Relaxed structures from a DFT study of interstitial Cl in Y3Al5O12 (Ia-3d)

They can include metastable forms and reference structures, such as a clean host or a free molecule. Learned potentials proposed many of the starting structures, and made any amorphous part.

A periodic cell (Al20ClO48Y12, net moment 1 μB), relaxed in HSE06:
81
Lattice="6.0052 6.0052 -6.0052 6.0052 6.0052 6.0052 6.0052 -6.0052 -6.0052" pbc="T T T"
O 11.578 0.644 -10.184
Al 10.44 0.036 -8.972
O 13.187 2.505 -8.691
O 9.309 1.253 -8.404
Al 11.966 3.129 -7.525
O 8.276 3.423 -7.258
O 7.725 -0.313 -6.603
O 10.572 2.8 -6.473
O 6.51 -4.193 -6.353
O 12.234 1.68 -6.415
O 12.659 4.329 -6.389
Al 9.481 4.204 -6.197
Al 8.973 -1.408 -6.012
Y 14.905 4.53 -5.994
Y 8.787 1.571 -5.898
O 6.506 1.875 -5.622
O 10.169 -0.222 -5.419
Cl 7.788 5.47 -5.298
O 13.72 6.438 -5.343
O 8.4 -2.57 -4.82
O 14.368 2.665 -4.755
O 9.453 3.438 -4.602
Y 5.989 -2.939 -4.511
Y 11.927 3.015 -4.531
Al 5.9 3.089 -4.474
O 6.356 -0.535 -4.229
O 11.566 5.425 -4.22
O 12.31 0.588 -4.149
O 8.56 1.264 -3.565
O 15.31 4.836 -3.582
O 9.326 7.281 -3.594
O 13.153 8.426 -3.357
O 4.708 2.441 -3.347
O 7.091 3.652 -3.297
Al 8.97 -2.94 -3.006
Al 7.451 0.04 -2.98
Y 4.462 0.058 -3.026
Y 10.428 0.081 -2.996
Al 14.943 3.05 -2.993
Al 10.437 6.035 -3
Y 13.445 6.056 -2.992
Al 8.908 3.078 -2.938
O 4.779 -2.262 -2.761
Y 7.437 6.173 -2.753
O 10.735 2.426 -2.601
O 13.158 3.643 -2.635
O 8.601 -1.167 -2.405
O 2.577 1.255 -2.336
O 9.294 4.871 -2.323
O 6.339 0.684 -1.785
O 11.578 6.65 -1.785
O 5.562 5.448 -1.722
Y 5.952 3.045 -1.498
Al 11.955 3.038 -1.5
Y 11.953 9.088 -1.487
O 8.324 2.702 -1.175
O 3.567 3.445 -1.204
O 9.532 8.671 -1.196
O 4.248 -0.307 -0.652
O 10.055 0.43 -0.613
O 7.866 6.298 -0.531
O 11.364 4.26 -0.361
Al 5.991 0.054 0
Al 11.722 0.112 -0.016
Y 3.062 1.606 -0.017
Al 8.886 1.563 0.035
Y 9.036 4.519 0.04
Al 11.946 6.056 0.001
Al 8.983 7.546 0.048
Al 5.994 5.929 0.1
O 5.335 1.829 0.379
O 6.547 4.214 0.4
O 11.258 10.286 0.384
O 10.202 6.418 0.644
O 9.552 2.661 1.228
Al 5.944 3.019 1.531
O 8.569 4.845 2.424
O 4.742 3.665 2.645
Al 8.954 3.032 3.009
Al 7.443 6.034 3.085
O 6.242 5.473 4.268

A periodic cell (Al20ClO48Y12, charge +5), relaxed in r2SCAN with forces of up to 0.18 eV/Å left:
81
Lattice="6.0052 6.0052 -6.0052 6.0052 6.0052 6.0052 6.0052 -6.0052 -6.0052" pbc="T T T"
Al 11.977 0.017 -11.952
O 11.592 0.662 -10.222
Al 10.449 0.056 -9.057
Al 9.07 -2.712 -8.806
O 13.23 2.402 -8.584
O 9.331 1.23 -8.369
Al 12.004 3.006 -7.486
O 8.251 3.506 -7.17
O 7.792 -0.375 -6.637
O 6.709 -4.246 -6.378
O 11.397 1.791 -6.331
O 12.563 4.273 -6.346
Al 11.859 -0.061 -6.207
Al 6.021 -0.05 -6.02
Y 8.946 1.494 -5.976
Y 15.064 4.558 -6.016
Al 8.978 -1.473 -5.927
Al 8.89 4.51 -5.824
O 6.546 1.757 -5.61
O 10.223 -0.335 -5.369
O 13.859 6.394 -5.352
O 7.729 5.647 -5.227
O 14.189 2.249 -4.904
O 9.559 3.367 -4.751
O 8.368 -2.573 -4.707
Y 6.022 -3.011 -4.491
Al 5.926 2.978 -4.479
Y 11.75 3.222 -4.503
O 11.52 5.473 -4.302
O 6.403 -0.607 -4.218
O 12.409 0.787 -4.209
O 8.651 1.199 -3.598
O 15.319 4.833 -3.648
O 9.326 7.236 -3.504
O 4.611 2.414 -3.354
O 13.216 8.415 -3.353
O 7.156 3.532 -3.34
Y 4.607 -0.049 -3.112
Al 15.07 8.903 -3.097
Al 8.962 -2.941 -2.97
Al 7.523 0.002 -2.983
Al 8.95 2.951 -2.952
Y 7.423 5.955 -2.999
Al 10.45 5.989 -2.987
Y 13.454 6.08 -2.988
Y 10.52 -0.028 -2.925
O 13.239 3.569 -2.721
O 4.774 -2.418 -2.613
O 10.788 2.379 -2.616
O 9.337 4.759 -2.392
O 8.647 -1.178 -2.324
Al 2.032 -0.853 -2.004
O 5.514 5.336 -1.861
O 6.32 0.57 -1.771
O 11.571 6.594 -1.775
Y 5.988 2.968 -1.478
Al 12.046 2.954 -1.499
Y 11.914 8.948 -1.477
O 8.353 2.589 -1.199
O 9.611 8.728 -1.204
O 3.549 3.319 -1.102
O 3.522 -0.287 -1.033
O 7.73 6.309 -0.656
O 10.23 0.357 -0.608
O 11.432 4.185 -0.38
Al 9.12 7.334 -0.395
Al 6.198 0.092 0.034
Al 9.044 1.499 -0.011
Y 9.01 4.418 -0.032
Y 3.011 1.543 0.28
O 5.398 1.755 0.388
O 6.547 4.261 0.366
O 11.347 10.219 0.413
O 10.19 6.34 0.562
O 9.647 2.614 1.19
Al 5.988 3.031 1.522
Cl 7.877 6.88 1.785
O 8.672 4.702 2.445
O 4.758 3.622 2.642
O 8.316 7.146 3.203
O 6.36 5.361 4.298

A periodic cell (Al20ClO48Y12, net moment 1 μB), relaxed in DD-RSH-CAM:
81
Lattice="6.0052 6.0052 -6.0052 6.0052 6.0052 6.0052 6.0052 -6.0052 -6.0052" pbc="T T T"
O 11.572 0.636 -10.182
Al 10.44 0.034 -8.972
O 13.181 2.519 -8.684
O 9.311 1.254 -8.424
Al 11.958 3.138 -7.52
O 8.291 3.415 -7.261
O 7.73 -0.31 -6.588
O 10.588 2.827 -6.454
O 6.474 -4.187 -6.352
O 12.224 1.667 -6.422
O 12.66 4.325 -6.385
Al 9.485 4.193 -6.197
Al 8.972 -1.41 -6.011
Y 14.905 4.529 -5.994
Y 8.794 1.573 -5.898
O 6.5 1.879 -5.626
O 10.171 -0.228 -5.429
O 13.719 6.44 -5.358
Cl 7.788 5.483 -5.304
O 8.413 -2.575 -4.821
O 14.379 2.663 -4.756
O 9.429 3.431 -4.606
Y 5.989 -2.938 -4.511
Y 11.928 3.026 -4.528
Al 5.899 3.085 -4.476
O 6.352 -0.523 -4.226
O 12.308 0.572 -4.152
O 11.567 5.437 -4.215
O 8.565 1.254 -3.557
O 15.306 4.838 -3.565
O 9.328 7.283 -3.572
O 13.149 8.438 -3.358
O 4.708 2.454 -3.346
O 7.088 3.627 -3.298
Al 8.971 -2.938 -3.001
Al 7.451 0.039 -2.984
Y 4.461 0.054 -3.028
Y 10.428 0.078 -2.994
Al 14.942 3.05 -2.993
Al 10.439 6.038 -2.995
Y 13.446 6.059 -2.991
Al 8.902 3.078 -2.946
O 4.781 -2.274 -2.763
Y 7.436 6.188 -2.744
O 10.737 2.442 -2.61
O 13.155 3.628 -2.634
O 8.603 -1.166 -2.42
O 2.58 1.251 -2.346
O 9.288 4.876 -2.338
O 6.337 0.667 -1.789
O 11.583 6.633 -1.784
O 5.567 5.455 -1.729
Y 5.957 3.043 -1.503
Al 11.949 3.04 -1.501
Y 11.962 9.095 -1.486
O 8.337 2.703 -1.179
O 3.557 3.443 -1.2
O 9.518 8.674 -1.189
O 4.256 -0.319 -0.639
O 10.05 0.428 -0.597
O 7.866 6.302 -0.517
O 11.374 4.261 -0.36
Al 5.996 0.049 -0.002
Al 11.713 0.119 -0.015
Y 3.083 1.609 -0.015
Al 8.884 1.566 0.033
Y 9.042 4.521 0.028
Al 11.951 6.056 0.002
Al 5.994 5.913 0.102
Al 8.989 7.544 0.051
O 5.346 1.829 0.375
O 6.53 4.207 0.395
O 11.269 10.285 0.383
O 10.205 6.416 0.631
O 9.53 2.671 1.221
Al 5.942 3.016 1.53
O 8.569 4.85 2.437
O 4.746 3.648 2.649
Al 8.95 3.033 3.002
Al 7.441 6.036 3.083
O 6.239 5.489 4.266
